| Crystal | Space group | Functional | Result | lab value |
|---|---|---|---|---|
| CuZnGaSe$_3$ | Cm | r2SCAN | computed direct band gap 0.43 eV | - |
| GdTeBr | Pmmn | HSE06 | computed direct band gap 2.31 eV | - |
| Bi2NiTcO6 | C2/c | r2SCAN+U | computed direct band gap 1.54 eV | - |
| ordered GeTe$_{0.5}$S$_{0.5}$ | R$\bar{3}$m | HSE06 | computed direct band gap 0.50 eV | - |
| Sc6WO12 | R-3 | HSE06 | computed direct band gap 4.83 eV; computed electronic band gap E$_g$ with SOC included 4.61 eV | - |
| K$_2$MnSe$_2$ | Ibam | HSE06 | computed direct band gap 3.41 eV; computed electronic band gap E$_g$ with SOC included 3.23 eV | - |
| AgCu2PS4 | Pmn21 | HSE06 | computed direct band gap 2.63 eV | - |
| Ca$_2$Ti$_3$O$_8$ | C2/m | r2SCAN+rVV10 | computed direct band gap 3.43 eV | - |
| O1-NiO2 | P-3m1 | r2SCAN+U+rVV10 | computed direct band gap 1.68 eV | - |
| Mn$_4$Nb$_2$O$_9$ | P$\bar{3}$c1 | HSE06 | computed direct band gap 3.41 eV; computed electronic band gap E$_g$ with SOC included 3.40 eV | - |
| sulvanite-type copper niobium sulfide | - | r2SCAN | computed direct band gap 2.25 eV | - |
| ordered Mg$_{0.75}$Zn$_{0.25}$Te | I$\bar{4}$2m | HSE06 | computed direct band gap 3.00 eV | - |
| Ba4SrO5 | R-3m | r2SCANh | computed direct band gap 3.29 eV; computed electronic band gap E$_g$ with SOC included 3.25 eV; crystal density 5.86 g/cm³; energy above the convex hull of competing phases 15 meV atom⁻¹ | - |
| Ag$_2$HgSnTeSe$_3$ | Cm | HSE06 | computed direct band gap 0.28 eV | - |
| glaserite-type thallium molybdate | - | HSE06 | computed direct band gap 4.25 eV | - |
| n = 3 Ruddlesden–Popper Sr$_4$Ti$_3$O$_{10}$ | - | HSE06 | computed direct band gap 3.72 eV; computed electronic band gap E$_g$ with SOC included 3.38 eV | Sr4Ti3O10 (I4/mmm): band gap = 3.39 eV (film, 49.3 nm, in the basal plane, ellipsometry and reflectivity) |